Formula & Symmetry & System & Functional & Result & experiment \\
\hline
Cu2O & Pn-3m & - & HSE06 & average volume per atom 13.1 Å^3/atom & volume = 12.96 Å³/atom (diffraction) \\
Mg3NiO4 (magnesium nickel oxide) & Pm-3m, cubic & temperature: 600, mass of: Ni, mass: 24.3 & Boltzmann equation in r2SCAN+U, with Ni's mass set to 24.3 & mean relative phonon linewidth at 600 K (BTE, r2SCAN+U, one element's mass changed) 1.83 %; coherence fraction κC/κL at 600 K (r2SCAN+U, BTE, one element's mass changed) 5.01 %; 4ph share of the total scattering rate of heat-carrying phonons at 600 K (r2SCAN+U phonon BTE, mass substitution on one element) 17.1 %; Λ50 at 600 K (phonon BTE, r2SCAN+U, mass of one element changed) 26.2 nm & - \\